Calculated properties

SevenNet-l3i5 (machine-learned potential) run on MgAuIn (F-43m, cubic) finished: formation enthalpy = -0.42 eV per atom
DFT (PBEsol) run on SrMg3Ag2 (P6/mmm, hexagonal) finished: formation enthalpy = -0.20 eV per atom
hybrid DFT (HSE06) run on AgCu2PS4 (I-42m, tetragonal) finished: formation enthalpy = -0.37 eV per atom
MS-B86bl run on fluorite-type BaBr2 (Fm-3m) finished: formation enthalpy = -2.32 eV per atom; vs measured: BaBr2 (Pnma): formation enthalpy = -757.8 kJ/mol, or -2.618 eV/atom (298.15 K, evaluated thermochemical table)
rSCAN run on Na2TeF6 (P-31m, trigonal) (remark: doubtful: it includes the strain energy of another functional's geometry) finished: formation enthalpy = -2.57 eV per atom
hybrid DFT (HSE06) run on Sr2AuAl (R3m, rhombohedral) finished: formation enthalpy = -0.47 eV per atom
DFT (LDA) run on NiAs-type IrSb finished: formation enthalpy = -0.18 eV per atom
DFT (PBEsol) run on BeZn3S2Se2 (Cmm2, orthorhombic) finished: formation enthalpy = -0.77 eV per atom
SevenNet-l3i5 (machine-learned potential) run on Cd3Zn4Se7 (R3m, rhombohedral) finished: formation enthalpy = -0.66 eV per atom
DFT (r2SCAN) run on BaGaTaO5 (C2/c) finished: formation enthalpy = -2.91 eV per atom
DFT (LDA) run on HfRuRhIn (F-43m, cubic) finished: formation enthalpy = -0.67 eV per atom
DFT (r2SCAN) run on Hg3Al3Sb3SO2 (Cm, monoclinic) finished: formation enthalpy = -0.55 eV per atom
DFT (LDA) run on CaCu2In (P4/mmm) finished: formation enthalpy = -0.02 eV per atom
PET-OMat-S (machine-learned potential) run on AlGa2Ge (P4/mmm, tetragonal) finished: formation enthalpy = 0.10 eV per atom
DFT (PBEsol) run on HfRh2Ni (P4/mmm, tetragonal) finished: formation enthalpy = -0.66 eV per atom
RPA@r²SCAN run on Hf2SiN4 (P-3m1) finished: formation enthalpy = -0.95 eV per atom